Simulation summary

Q: What does hybrid DFT (HSE06) give for Cd4Bi in P-3m1?
A: The average volume per atom is 24.9 Å3/atom.

Q: What does DFT (PBEsol) give for Ti₂SiGe in #10?
A: The average volume per atom is 14.8 Å3/atom.

Q: What does rVV10 give for Sn₂O₃ in #12 (under biaxial strain of -2% in the (001) plane)?
A: The average volume per atom is 15.6 Å3/atom.

Measurements on unstrained AgAlS2 (P3m1) find a volume of 18.14 Å³/atom (diffraction).
Q: What does hybrid DFT (HSE06) give for AgAlS₂ in #156 (under biaxial strain of +1% in the (10-10) plane)?
A: The average volume per atom is 18.6 Å3/atom.

Task: estimate the DFT (PBEsol) result for SnPbGe₃Si₃ in #6 (under biaxial strain of +0.8% in the (001) plane).
Answer: average volume per atom 25.2 Å3/atom

Q: What does DFT (PBEsol) give for La2RuGaSb in P4/mmm?
A: The average volume per atom is 27.1 Å3/atom.

Q: What does DFT (PBEsol) give for Sr₂Cd₄AlInSi₂ in #5?
A: The average volume per atom is 23.1 Å3/atom.

Task: estimate the DFT (r2SCAN) result for GaIn4P2As3 in Imm2 (+2% biaxial strain in the (001) plane).
Answer: average volume per atom 26.7 Å3/atom

Q: What does hybrid DFT (HSE06) give for LaHfNi₂Ge₂ in #164?
A: The average volume per atom is 18.2 Å3/atom.

Task: estimate the AM05 result for Cs₃KAu₂Bi₂ in #6.
Answer: average volume per atom 42.2 Å3/atom

Q: What does hybrid DFT (HSE06) give for RbScZnBr₃Cl₃ in #1?
A: The average volume per atom is 32.4 Å3/atom.

Q: What does vdW-DF-C09 give for double perovskite Sr₂AlTaO₆ in #225?
A: The average volume per atom is 11.8 Å3/atom.

Task: estimate the DFT (PBEsol) result for ScSbSe in #139.
Answer: average volume per atom 22.4 Å3/atom

Q: What does PET-OMat-S (machine-learned potential) give for AlBAsSb in #25 (under uniaxial strain of +3% in the [001] direction)?
A: The average volume per atom is 21.5 Å3/atom.

Q: What does DFT (PBEsol) give for cubic CsCaBr₃ (under uniaxial strain of +0.5% in the [001] direction)?
A: The average volume per atom is 36.1 Å3/atom.

Q: What does optPBE-vdW give for SeICl in #1?
A: The average volume per atom is 37.2 Å3/atom.

Task: estimate the r2SCAN-L result for SrNiCuSi in #160.
Answer: average volume per atom 19.0 Å3/atom

In experiments on SiC (R3m), the volume is 10.35 Å³/atom (diffraction).
Q: What does vdW-DF-cx give for SiC in #44?
A: The average volume per atom is 11.5 Å3/atom.

Task: estimate the PET-MAD-S 1.6 (machine-learned potential) result for FrAg₃S₂ in #164 (remark: doubtful: it relaxed to a cell whose proportions differ from the given one's by over 8%).
Answer: average volume per atom 32.1 Å3/atom

Task: estimate the hybrid DFT (HSE06) result for SrZrP₂O₈ in #12.
Answer: average volume per atom 14.2 Å3/atom

Q: What does HISS give for In₂SnPb in #22?
A: The average volume per atom is 27.8 Å3/atom.

Q: What does hybrid DFT (HSE06) give for Y4RuNi in I422?
A: The average volume per atom is 24.2 Å3/atom.

Q: What does DFT (r2SCAN) give for HfTaPdSb3 in I212121?
A: The average volume per atom is 21.2 Å3/atom.

Experiment gives unstrained PtTe2 (P-3m1) a volume of 24.43 Å³/atom (diffraction).
Task: estimate the PBEsol+SOC result for 1T-PtTe₂ (under biaxial strain of -2.4% in the (0001) plane) (remark: doubtful: it relaxed to a cell whose proportions differ from the given one's by over 8%).
Answer: average volume per atom 24.0 Å3/atom

Task: estimate the rev-vdW-DF2 result for TiRhAg2 in I4/mmm.
Answer: average volume per atom 15.9 Å3/atom

Task: estimate the hybrid DFT (HSE06) result for Mg₂PtSi₂ in #127.
Answer: average volume per atom 16.8 Å3/atom

Task: estimate the DFT (PBEsol) result for NaCuS in #187.
Answer: average volume per atom 17.8 Å3/atom

Q: What does hybrid DFT (HSE06) give for PtPdNi₄ in #216 (remark: doubtful: the run may have ended in a false, metastable or unconverged electronic or spin state)?
A: The average volume per atom is 12.4 Å3/atom.

Task: estimate the hybrid DFT (HSE06) result for MgCrTeO₆ in #149.
Answer: average volume per atom 10.8 Å3/atom

Q: What does DFT (LDA) give for KSe₄S₄ in #82?
A: The average volume per atom is 28.3 Å3/atom.

Q: What does DFT (PBEsol) give for NiAs-type IrSb (under uniaxial strain of +2.4% in the [1-100] direction)?
A: The average volume per atom is 19.4 Å3/atom.

Q: What does SevenNet-l3i5 (machine-learned potential) give for CoIr₂ in #164?
A: The average volume per atom is 13.6 Å3/atom.